Computed values

At the r²SCAN+U+rVV10 level, γ-FeHO2 (space group Cmc21, no. 36) shows a max. atomic-sphere spin moment ms of 3.97 μ_B and a total energy of the lowest non-AM ordering minus that of the lowest AM ordering of -98 meV per magnetic atom. In experiments on FeHO2 (Pnma), the ordered moment is 4.45 μB (powder, for Fe, neutron diffraction).

According to DFT (r2SCAN), orthorhombic In2IrO6 (space group Pnnm, no. 58) has a max. atomic-sphere spin moment ms of 1.05 μ_B and a total energy of the lowest non-AM ordering minus that of the lowest AM ordering of -73 meV per magnetic atom.

According to r²SCAN+rVV10, monoclinic CuO5Se2 (space group C2/c, no. 15) has a max. atomic-sphere spin moment ms of 0.64 μ_B and a total energy of the lowest non-AM ordering minus that of the lowest AM ordering of -2.0 meV per magnetic atom. When it is measured, the ordered moment is 0.52 μB (for Cu, at 6 K, by neutron diffraction, on a single crystal).

At the r²SCAN+U level, Sr3Ca5Mn8O24 (space group P4/mmm) shows a max. atomic-sphere spin moment ms of 2.49 μ_B and a total energy of the lowest non-AM ordering minus that of the lowest AM ordering of -5.6 meV per magnetic atom.